compound & space group & case & method & remark & result & observed \\
\hline
tetragonal SnHfPb$_{2}$Se$_{6}$ & P4/mmm & P = 2.5 GPa & DFT-PBEsol & - & calculated energy gap 0.00 eV & - \\
BaZnF4 & Cmc21 & - & DFT-r2SCAN & - & longest Ba–X distance (X = first-shell neighbor) 3.001 angstrom & - \\
trigonal GeSi$_{2}$ & P3m1 & uniaxial [0001] strain of -1% & PET-OMat-S (machine-learned potential) & - & V/N 21.2 Å³/atom & - \\
tetragonal TaFeCa$_{2}$O$_{6}$ & P4/mmm & - & DFT-PBEsol & - & crystallographic density D$_{x}$ 5.836 g/cc; average nearest-neighbor distance 2.054 angstrom; a-axis length 3.889 angstrom; lattice parameter c 7.768 angstrom; mean Ca-site bond distance (CN = 12) 2.763 angstrom & - \\
orthorhombic MoWSn$_{2}$S$_{8}$ & Pmm2 & uniaxial [100] strain of -3% & DFT (LDA) & - & electronic DOS in a window of about ±0.4 eV centered on the Fermi energy 0.369 states/eV per atom & - \\
Sc2InBN4 & P3m1 & - & DFT-PBEsol & - & CBM effective mass 0.23 m₀ & - \\
orthorhombic InOBr & Pmmn & +4.5% strain along [010], no Poisson relaxation & vdW-DF-cx & without LO-TO splitting & highest-frequency Γ mode without LO–TO splitting 525 cm^-1 & - \\
tetragonal AlGaSb$_{2}$ & P$\bar{4}$m2 & - & PBE+D3 & - & calculated energy gap 0.39 eV & - \\
CdMgGe2O6 & R3 & - & MACE-MPA-0 (machine-learned potential) & - & lowest optical phonon frequency at Γ (imaginary shown as negative) 129.4 cm^-1 & - \\
tetragonal CuO & P4$_{2}$/mmc & - & DFT (LDA) & - & ΔE$_{f}$ -0.77 eV atom⁻¹ & CuO (tenorite, C2/c): formation enthalpy -157.3 kJ/mol (298 K) \\
Ba2Si & Fm-3m & +1.5% biaxial strain in the (001) plane, other dimensions held & DFT-PBEsol & - & average nearest-neighbor distance 3.426 angstrom; shortest bond length from Ba to its first coordination sphere 3.426 angstrom; longest Ba–X distance (X = first-shell neighbor) 3.426 angstrom & - \\
CdHg3Br8 & P-42m & - & r2SCAN+D3(BJ) & doubtful: it includes the strain energy of another functional's geometry & ΔE$_{f}$ -0.80 eV atom⁻¹ & - \\
cubic TiGeSi$_{4}$N$_{8}$ & F$\bar{4}$3m & - & PET-MAD-S 1.6+D3(BJ) (machine-learned potential) & without LO-TO splitting & highest-frequency Γ mode without LO–TO splitting 980 cm^-1 & - \\
cubic Zn$_{3}$O$_{4}$ & Fd$\bar{3}$m & ε$_{biax}$ = +1.2% in the (111) plane & DFT-PBEsol & - & electronic DOS in a window of about ±0.4 eV centered on the Fermi energy 0.820 states/eV per atom; E$_{strain}$ 2.218 meV per atom; mean in-plane stress σ$_{∥}$ (positive = tensile) 2.945 GPa & - \\
Pt2AgCu3 & Pm & - & DFT-r2SCAN & doubtful: it includes the strain energy of another functional's geometry & ΔE$_{f}$ -0.07 eV atom⁻¹ & - \\
tetragonal Al$_{2}$NiRh & P4/mmm & - & DFT-PBE & without LO-TO splitting & highest-frequency Γ mode without LO–TO splitting 384 cm^-1 & - \\
tetragonal CaHCl & P4/nmm & - & HSE06@PBE & - & calculated minimum direct energy gap 5.185 eV & - \\
Zn4SSe2Te & P3m1 & +0.8% biaxial strain in the (0001) plane & DFT-r2SCAN & - & a-axis length 4.064 angstrom; lattice parameter c 13.19 angstrom; crystallographic density D$_{x}$ 5.095 g/cc; average nearest-neighbor distance 2.441 angstrom; shortest bond length from Se to its first coordination sphere 2.460 angstrom; longest Se–X distance (X = first-shell neighbor) 2.477 angstrom & - \\
trigonal MoWSe$_{2}$Te$_{2}$ & P3m1 & uniaxial [1$\bar{1}$00] strain of -1.6% & MACE-MPA-0+D3(BJ) (machine-learned potential) & - & V/N 22.3 Å³/atom & - \\
monoclinic Ni$_{3}$PdSiGe$_{3}$ & Pm & - & DFT-r2SCAN & - & crystallographic density D$_{x}$ 8.017 g/cc; average nearest-neighbor distance 2.355 angstrom; a-axis length 5.400 angstrom; lattice parameter b 3.438 angstrom; lattice parameter c 5.896 angstrom; cell angle beta (conventional cell) 90.05 deg & - \\
skutterudite Os$_{4}$PrP$_{12}$ & - & - & DFT-PBEsol & - & magnetization M 0.09 Bohr magnetons per atom & - \\
rhombohedral PbSiSb$_{2}$ & R3m & - & r2SCAN+rVV10 & - & V/N 35.3 Å³/atom & - \\
InGaO3 & R32 & - & DFT-PBEsol & - & a-axis length 5.284 angstrom; lattice parameter c 13.91 angstrom; crystallographic density D$_{x}$ 6.886 g/cc; average nearest-neighbor distance 2.031 angstrom & - \\
orthorhombic AlGaNi$_{8}$Y$_{2}$ & Cmmm & (010)-plane biaxial strain: +1%, cell clamped out of plane & DFT-PBEsol & - & average nearest-neighbor distance 2.492 angstrom; shortest bond length from Al to its first coordination sphere 2.431 angstrom; longest Al–X distance (X = first-shell neighbor) 2.448 angstrom & - \\
monoclinic CrNb$_{4}$N$_{5}$ & C2/m & - & DFT-HSE06 & - & largest single-site spin moment (m$_{max}$) 2.412 Bohr magnetons & - \\
Mn2FeTe3 & R-3c & - & r2SCAN+rVV10 & - & electronic DOS in a window of about ±0.4 eV centered on the Fermi energy 0.660 states/eV per atom; spin polarisation of the electronic states near the Fermi level -24.60 %; largest single-site spin moment (m$_{max}$) 3.705 Bohr magnetons & - \\
tetragonal PdCo$_{2}$Cu & P4mm & - & DFT-PBE & - & electronic DOS in a window of about ±0.2 eV centered on the Fermi energy 0.901 states/eV per atom; average Fermi velocity 3.252 10⁵ m/s; spin polarisation of the electronic states near the Fermi level -60.96 %; largest single-site spin moment (m$_{max}$) 1.785 Bohr magnetons & - \\
monoclinic Ag$_{3}$Ni$_{3}$Mo$_{2}$ & Pm & - & PET-OMat-S (machine-learned potential) & - & Hill-averaged shear modulus G$_{H}$ 33.59 GPa; VRH Young's modulus 93.21 GPa; ν$_{VRH}$ 0.388; longitudinal acoustic velocity (polycrystalline average) 4.312 km s⁻¹; transverse elastic wave velocity in the polycrystal 1.848 km s⁻¹; Debye temperature from elastic constants 254.4 K & - \\
cubic MgRh & Pm$\bar{3}$m & in the RhAl lattice & DFT-PBEsol & doubtful & average Fermi velocity 6.534 10⁵ m/s & - \\
hexagonal ZnCdS$_{2}$ & P$\bar{6}$m2 & - & rev-vdW-DF2 & - & ΔE$_{f}$ -0.48 eV atom⁻¹ & - \\
cubic ZrPbO$_{3}$ & - & optimized from Pm-3m input geometry & MACE-MPA-0 (machine-learned potential) & - & ΔE$_{f}$ -2.54 eV atom⁻¹ & - \\
rock salt CsCl & - & uniaxial [111] strain of +0.5% & DFT-PBEsol & - & V/N 41.1 Å³/atom & unstrained CsCl (Fm-3m): volume 43.24 Å³/atom (diffraction) \\